{"compound": "NNb", "space_group": "P6̄2m", "method": "PET-OMAD-S (machine-learned potential)", "E_f [eV atom⁻¹]": -1.29, "observed": "NNb (hexagonal): formation enthalpy -56.8 kcal/mol, or -1.23 eV/atom"}
{"compound": "LaLu₂O₆Y", "space_group": "Pm", "method": "HSE06@PBE", "theoretical smallest direct gap [eV]": 5.312}
{"compound": "BrIn", "space_group": "Pm3̄m", "method": "SCAN", "V/N [Å^3/atom]": 31.4, "observed": "BrIn (Cmcm): volume 32.67 Å³/atom (diffraction)"}
{"compound": "BiS₃Sc", "space_group": "R3c", "system": "pressurized to 0.5 GPa", "method": "DFT-PBEsol", "a [Å]": 6.754, "c-axis lattice parameter [Å]": 17.57, "ρ [g/cm³]": 5.026, "mean NN distance [Å]": 2.579, "mean distance between the scandium site and the 6 closest atoms [Å]": 2.560}